Simulation summary

Cu2CdSnTeS3 in Cm by HISS → theoretical energy gap 1.49 eV
zirconium oxide ZrO2 in #137, -1% uniaxial deformation along [001] by HSE12 → theoretical energy gap 6.15 eV [measured: unstrained ZrO2 (tetragonal, P42/nmc): band gap = 5.8 eV]
scandium aluminum phosphide ScAl4P5 in #82, in the unit cell of ScAl4As5 by B1WC → theoretical energy gap 2.68 eV
intermetallic MgLa in #129 by WC → theoretical energy gap 0.00 eV [measured: MgLa (Pm-3m): band gap = 0 eV (a metal, no gap)]
Ba3PbSbSe2Br in Immm by HSE06 (remark: doubtful) → theoretical energy gap 0.35 eV
Cu2InGaSe2S2 in #42 by B1WC → theoretical energy gap 1.01 eV [measured: Cu2InGaSe2S2 (alloy, I-42d): band gap = 1.56 eV (nanostructure, 295 K, optical absorption)]
chalcopyrite CdSnAs2 in #122 by r2SCAN+D3(BJ) → theoretical energy gap 0.00 eV [measured: band gap = 0.26 eV (chalcopyrite)]
intermetallic Eu2Ag2Al in #71 by HSE06 → theoretical energy gap 0.00 eV
AgCNS in R3m, +1% uniaxial strain along [1-100] by DSH → theoretical energy gap 4.87 eV [measured: AgCNS (C2/c): band gap = 3.4 eV (powder, nanostructure, diffuse reflectance)]
B3AlP3As in Amm2, at 3 GPa by rSCAN (remark: doubtful: the gap is so narrow that the bands may be crossed or inverted) → theoretical energy gap 0.05 eV
InHBr in #71 by GAM → theoretical energy gap 2.08 eV
Li2Mg2TlGaO6 in #5, (001) biaxial strain, ε = +0.75% by DD-r2SCANH → theoretical energy gap 4.12 eV
In2B2AsP3 in #156 by TASK → theoretical energy gap 0.00 eV
intermetallic CrPb2 in #139 by LDA (remark: not the ground state) → theoretical energy gap 0.00 eV
BaClBr in #62 by HSE06 → theoretical energy gap 6.22 eV
cesium zinc iodide CsZnI3 in #36 by revM06 → theoretical energy gap 5.70 eV